Simulation summary

## CoNi3Si8 [Pm-3m], +0.75% equibiaxial strain in (001)
DFT-PBEsol results
average volume per atom: 13 Å3/atom

## Mn2FeNi [P2/m], -1.6% biaxial strain in the (001) plane
CHGNet 0.3.0 (machine-learned potential) results
average volume per atom: 11 Å3/atom

## hafnium titanate (HfTiO4) [Cm]
DFT-PBE results
average volume per atom: 14 Å3/atom

## w-boron nitride, under uniaxial strain of +3% in the [11-20] direction
DFT-PBEsol results
average volume per atom: 6 Å3/atom
experiment: unstrained BN (F-43m): volume 5.91 Å³/atom (diffraction)

## CuVSSe [Pmm2], +1% equibiaxial strain in (001)
PET-OMat-S (machine-learned potential) results
average volume per atom: 21 Å3/atom

## CuPt-ordered In2AsSb [R3m], -0.8% equibiaxial strain in (11-20)
DFT-PBEsol results
average volume per atom: 31 Å3/atom

## Mg2Zn3O5 [Cm], -2.4% biaxial strain in the (001) plane
MACE-MPA-0 (machine-learned potential) results
average volume per atom: 12 Å3/atom

## silica (SiO2) [Pna2_1], +1.5% equibiaxial strain in (001)
PET-MAD-S 1.6 (machine-learned potential) results
average volume per atom: 15 Å3/atom
experiment: unstrained SiO2 (P3221): volume 12.54 Å³/atom (diffraction)

## InGa2N3 [I-4m2], under uniaxial strain of -2% in the [001] direction
GFN1-xTB (tight binding) results
average volume per atom: 14 Å3/atom

## In8GeSiO16 [P-1], at p = 6 GPa
DFT-PBEsol results
average volume per atom: 12 Å3/atom

## TiMoS2Se2 [P3m1]
GFN1-xTB (tight binding) results
remark: doubtful: it relaxed to a cell whose proportions differ from the given one's by over 8%
average volume per atom: 19 Å3/atom

## cobalt disilicide (CoSi2) [P-3m1], at p = 4 GPa
DFT-PBEsol results
average volume per atom: 12 Å3/atom
experiment: CoSi2 (Fm-3m) at ambient pressure: volume 12.87 Å³/atom (diffraction)

## TiSi3O8 [P2/m]
rigid-ion Morse (force field) results
average volume per atom: 9 Å3/atom

## TaNb3Se8 [P2/m]
GFN1-xTB (tight binding) results
average volume per atom: 18 Å3/atom

## IrCo12Ga2Sn [P4/mmm]
DFT-PBE results
average volume per atom: 12 Å3/atom

## CsScBr2Cl [P4/mmm]
rev-vdW-DF2 results
average volume per atom: 30 Å3/atom

## ZrSn3S8 [R-3m], under uniaxial strain of -3% in the [0001] direction
DFT-PBE results
average volume per atom: 24 Å3/atom

## SbPbS2 [P6_3/mmc]
AM05 results
average volume per atom: 28 Å3/atom

## ZnSnO2 [P4mm]
PBE+D3(BJ) results
average volume per atom: 17 Å3/atom

## LaSO [Cmce], under uniaxial strain of +0.75% in the [100] direction
DFT-r2SCAN results
average volume per atom: 20 Å3/atom
experiment: unstrained LaSO (Cmce): volume 19.43 Å³/atom (diffraction)

## Ba2ZrTiO6 [Fm-3m], -1.6% biaxial strain in the (110) plane
rigid-ion Morse (force field) results
average volume per atom: 13 Å3/atom

## GeSi2 [C2/m]
GFN1-xTB (tight binding) results
average volume per atom: 23 Å3/atom

## Hf2PtNiSn2 [R3m]
MACE-MPA-0 (machine-learned potential) results
average volume per atom: 20 Å3/atom

## Cu2CdSnO4 [P-3m1], +1.5% biaxial strain in the (0001) plane
DFT-r2SCAN results
average volume per atom: 15 Å3/atom